We ran RPBE on hexagonal yttrium manganite (P6_3cm) and found that its cell parameter a is 6.218 angstrom and its lattice constant c is 11.576 angstrom. Experiment gives it a = 6.148, c = 11.443 Å (diffraction).